Calculated properties

cubic Ge5C3 [P-43m, cubic], uniaxial strain ε = -2% along [001]; GFN1-xTB (tight binding); energy relative to the unstrained cell: 2.620 meV/atom; uniaxial stress, positive in tension: -2.734 GPa
Fe2AlB2 MAB phase; SevenNet-l3i5 (machine-learned potential); volume: 9.2 Å³/atom; vs expt.: volume = 9.28 Å³/atom (diffraction)
hexagonal YAlO3 [P63/mmc]; PBE0; theoretical smallest direct gap: 6.260 eV
tetragonal HfZr2NbO8 [P-4m2, tetragonal], under biaxial strain of -1.5% in the (001) plane; PET-OMAD-S (machine-learned potential); volume: 10.6 Å³/atom